Pb(VO)2(PO4)2 (P21/c): calculated and measured properties

Volume
- calculated, r2SCAN+U: 12.62 Å³/atom
- expt.: 12.56 Å³/atom (diffraction)